Calculated properties

Formula & Space group & Case & Functional & Remark & Result & experiment \\
\hline
Zr2Ir intermetallic & #140 & (321) face & r²SCAN & - & WF 3.65 eV & - \\
Mg(OH)F & Pnma & (011) surface & r2SCAN+rVV10 & - & γ_surf 0.88 J/m^2 & - \\
ordered chalcopyrite zinc tin phosphide & - & temperature: 300 & PBEsol & - & κ_L in the highest-conductivity direction (BTE, PBEsol, 300 K) 40.38 W m⁻¹ K⁻¹; orientation-averaged κ_ph at 300 K with all elements monoisotopic, from PBEsol Boltzmann transport 45.23 W m⁻¹ K⁻¹; four-phonon scattering fraction for heat-carrying phonons at 300 K (BTE, PBEsol) 19.0 %; phonon mean free path at 50% cumulative lattice thermal conductivity at 300 K (BTE, PBEsol) 486.1 nm; phonon thermal conductivity in the a direction at 300 K from the BTE with PBEsol force constants 38.70 W m⁻¹ K⁻¹; lattice thermal conductivity along the b axis at 300 K from the Boltzmann transport equation with PBEsol 38.70 W m⁻¹ K⁻¹ & thermal conductivity = 4.2 W/(m K) (polycrystal, 300 K, flash thermal diffusivity) \\
gold(III) oxide & #43 & temperature: 300 & HSE06 & - & phonon thermal conductivity along c at 300 K from Boltzmann transport calculations with the HSE06 hybrid functional 23.24 W m⁻¹ K⁻¹ & - \\
gugiaite (Ca2BeSi2O7) & - & - & HSE06 & - & calculated band gap 6.89 eV & - \\
layered perovskite Sr2RuO4 & I4/mmm & - & revTPSS & - & net spin moment 0.00 μ_B/atom & - \\
Pd5ZnP (palladium zinc phosphide) & #123 & (113) face & r²SCAN & - & WF 4.74 eV & - \\
BaLaBi intermetallic & #139 & - & r²SCAN & the magnetic order is undecided & max. atomic moment 0.42 Bohr magnetons; spontaneous magnetization 0.08 T; modulus of the electron spin polarization P(E_F) 48 %; min(E_non-FM) − E_FM 1 meV per magnetic atom & - \\